Computed values

PBEsol run on β-niobium subcarbide finished: formation energy = -0.6 eV/atom; vs experiment: Nb2C (Mo2C type, hexagonal, P63/mmc): formation enthalpy -190 kJ/mol (298 K)
OFR2 run on Ti3Pt2Au (P4/mmm) finished: density of states within about 0.2 eV of the Fermi level = 1.191 states/eV per atom
SCAN run on Cd₂Mg₂SeTe₃ (No. 160) (remark: doubtful: it includes the strain energy of another functional's geometry) finished: formation energy = -0.8 eV/atom
DD-r2SCANH run on ZnCdTe2 (P-4m2), 2 + 2 superlattice finished: calculated band gap = 2.1 eV
EV93 run on Ba₂Br₅SbSr₂ (No. 71) finished: mean electron effective mass = 0.51 m_e
r²SCAN run on strontium telluride SrTe₂ (No. 15) finished: lowest optical phonon at the zone centre (negative if imaginary) = 37.92 cm⁻¹, mean lattice thermal conductivity at 300 K = 0.961 W/(m K), mean lattice thermal conductivity at 300 K with a single isotope of each element = 0.964 W/(m K)
MACE-MPA-0 (machine-learned potential) run on Au₂GeSiZn₄ (No. 187) (remark: without LO-TO splitting) finished: highest zone-center phonon frequency = 197 cm-1
HSE06 run on GeIn₂SnTe₄ (No. 10) finished: density of states within about 0.2 eV of the Fermi level = 0.374 states/eV per atom, shear modulus (Hill average) = 18.66 GPa, Young's modulus (Hill average) = 49.43 GPa, Poisson's ratio (Hill average) = 0.324, longitudinal speed of sound in a polycrystal = 3.316 km/s, transverse speed of sound in a polycrystal = 1.691 km/s
HSE03 run on La-Li-In compound LaLi₄In (No. 65) finished: calculated band gap = 0.0 eV
HSE06+BSE run on GaAl2N3 (I-4m2) finished: refractive index at 589 nm with excitons = 2.330; vs experiment: GaAl2N3 (alloy, P63mc): refractive index 2.211 (film, along c, prism coupling at 632.8 nm)
SevenNet-l3i5+D3(BJ) (machine-learned potential) run on anhydrous copper nitroprusside (C₅CuFeN₆O), -1.2% biaxial strain in the (001) plane (remark: without LO-TO splitting) finished: highest zone-center phonon frequency = 2275 cm-1
LAK run on argutite (germanium oxide) finished: energy relative to the Pa-3 structure = -252.6 meV/atom